formula	symmetry	system	theory	remark	result	experiment
SmCo2Ni2Sb	Cmmm	-	DFT (r2SCAN)	-	E_f -0.25 eV atom⁻¹	-
INi2Y2	P6_3/mmc, no. 194	-	DFT (r2SCAN)	-	E_f -0.72 eV atom⁻¹	-
+2% strained Pd(111) with a surface layer of Pt and a subsurface layer of Ir	-	-	our DFT code (PBE)	-	lowest exchange energy Eex with the second layer 0.27 eV; deviation of OH above the scaling line 0.10 eV; ORR overpotential η_ORR 0.817 V; η_HER 0.31 V	-
B4Ra2Rh5	Fmmm, no. 69	-	DFT (r2SCAN)	-	net magnetic moment μ 0.00 μ_B/atom	-
LaNiSn2	Cmcm	-	DFT (r2SCAN)	-	E_f -0.70 eV atom⁻¹	-
ClPSr2	Fd-3m, no. 227	-	hybrid DFT (HSE06)	-	calculated energy band gap 2.10 eV	-
MoO12Te3Y2	Pnma, no. 62	-	hybrid DFT (HSE06)	-	calculated Eg (direct) 4.14 eV	-
Pt2AuCd	R-3m	-	DFT-PBE	-	E_f -0.09 eV atom⁻¹	-
AlB4BiGa2O12	C2, no. 5	-	hybrid DFT (HSE06)	-	calculated energy band gap 5.42 eV	-
AlNbO6Sr2	Fm-3m, no. 225	-	r2SCAN, harmonic	-	r2SCAN frequency of the lowest optical mode at Γ (negative values denote imaginary frequencies) 44 cm⁻¹; highest q = 0 phonon frequency from the analytic part of the r2SCAN dynamical matrix 849 cm⁻¹; lowest wavenumber of the cell-doubling phonons calculated with r2SCAN (negative if imaginary) 92 cm⁻¹; softest unstable phonon frequency calculated with the r2SCAN functional (negative, or 0 if there is none) 0 cm⁻¹; upper limit of the r2SCAN phonon spectrum 849 cm⁻¹; first moment of the normalized r2SCAN phonon density of states 351 cm⁻¹	-
Si: silicon with 1 H added and 2 Si removed, in charge state −1, structure 535d73	-	-	our DFT code (PBEsol)	-	ΔE vs. initial structure -0.55 eV	-
⅔ H + ⅓ OH on diamond (111) at −1% strain	-	-	DFT-PBEsol	-	grafting energy 0.309 eV per site	-
LiNiGa2	Fm-3m	(111) surface, no spin	r2SCAN+rVV10	-	work function φ 3.47 eV	-
Ba3ClF5	R3m	-	DFT (r2SCAN)	-	average volume per atom 20.9 Å^3/atom	-
Rh3Ti6Y	Pmma, no. 51	-	DFT (r2SCAN)	-	average volume per atom 17.1 Å^3/atom	-
hBN with C on B(1,1) N(0,0) N(1,0) and O on N(0,-1) at (+3, +3)% strain	-	-	ΔSCF with r2SCAN	-	excitation energy of the triplet state 2.56 eV	-
CuAu-I-type MnNi	-	-	DFT-PBE	-	largest atomic magnetic moment 3.08 μ_B; μ_0M_s 0.00 T; modulus of the electron spin polarization P(EF) 0.0 %; energy of the lowest non-ferromagnetic order relative to the ferromagnetic state -281 meV per magnetic atom	-
Br/3C-SiC(111) (Si face, ε = −1.4%)	-	-	DFT-PBEsol	-	grafting energy 0.312 eV per site	-
HLi5O2	Imm2, no. 44	ion: Li, by: vacancy, directions: 3	r2SCAN (on a learned potential's structures, which DFT didn't relax again where its forces were small, with any size correction from that potential's own relaxations)	-	3D Li vacancy migration barrier 0.30 eV	-
skippenite (Bi2Se2Te)	R-3m, no. 166	-	HSE06+D3	-	calculated energy band gap 1.04 eV	Bi2Se2Te (alloy, R-3m): band gap 0.25 eV (ARPES at 10-80 K)
Al2O3: the α-Al2O3(0001) surface with 2 F, 2 O and 2 H added, structure 80b443	-	-	our DFT code (PBEsol)	-	ΔE vs. initial structure 1.56 eV	-
cubic (3C) C drift region of thickness 20 µm and dopant density 2 × 10^15 cm^-3	-	-	Quantum ESPRESSO (PBE)	an upper limit	tunneling current density at breakdown (log10) -20 A/cm²	-
HfO2: monoclinic HfO2 with 2 N and 1 O added, structure f4d09e	-	-	our DFT code (PBEsol)	-	ΔE vs. initial structure -3.23 eV	-
AlN	-	-	hybrid DFT (HSE06)	-	calculated Eg (direct) 5.63 eV	band gap 6.2 eV (wurtzite, 298 K)